Computed values

V2O5 [Cmcm]
functional: PBE+D3(BJ)
cell length a: 3.548 Å
b-axis length: 9.869 Å
lattice parameter c: 11.49 Å
density ρ: 3.003 g/cm3
mean nearest-neighbour distance: 1.699 Å
lab value: V2O5 (Pmmn): density 3.36 g/cm³ (293 K)

BaSrHf2O6 [P4/mmm, #123], at a pressure of 3 GPa
functional: PBE
volume per atom: 14.2 A^3/atom

rock-salt germanium selenide
functional: PBEsol+SOC
remark: doubtful: the gap is so narrow that the bands may be crossed or inverted
calculated smallest direct gap: 0.098 eV
lab value: GeSe (Pnma): smallest direct gap 1.15 eV (single crystal, room-temperature absorption)

4H-silicon carbide, uniaxially strained by +2.4% along [1-100]
functional: Vashishta (force field)
elastic strain energy: 5.888 meV atom⁻¹
uniaxial stress σ (positive in tension): 7.533 GPa

Pt3PdGe4 [Pm], +1% uniaxial strain along [010]
functional: PBE
density of states within about 0.2 eV of the Fermi energy: 0.278 states/eV per atom
elastic strain energy: 0.629 meV atom⁻¹
uniaxial stress σ (positive in tension): 1.088 GPa

cubic PZO
functional: PBE
calculated smallest direct gap: 2.460 eV

Fe2Se3O9 [P6_3/m, #176], uniaxially strained by -1.5% along [0001]
functional: PBEsol
remark: not the ground state
volume per atom: 14.0 A^3/atom
lab value: unstrained Fe2Se3O9 (P63/m): volume 14.04 Å³/atom (293 K, diffraction)

BiSbSe2Te [R3m]
functional: PBEsol+D3(BJ)
remark: doubtful: the gap is so narrow that the bands may be inverted
electron effective mass: 0.11 m₀

rubidium tetrachloroferrate(III) [P4/mmm, #123]
functional: r2SCAN
magnetic moment: 0.00 Bohr magnetons per atom

BiMn2VO7 [Cm, #8], biaxially strained by +2% in the (001) plane
functional: WC
electron effective mass: 0.79 m₀

PtCu5 [C2/m, #12]
functional: LDA
calculated VBM–CBM gap: 0.00 eV

ScAgO3 [P6_3cm, #185]
functional: PBE
cell length a: 6.196 Å
lattice parameter c: 11.37 Å
density ρ: 5.291 g/cm3
mean nearest-neighbour distance: 2.061 Å
shortest Sc–X distance (X in the first shell): 2.094 Å
maximum first-shell Sc–neighbour separation r_max: 2.400 Å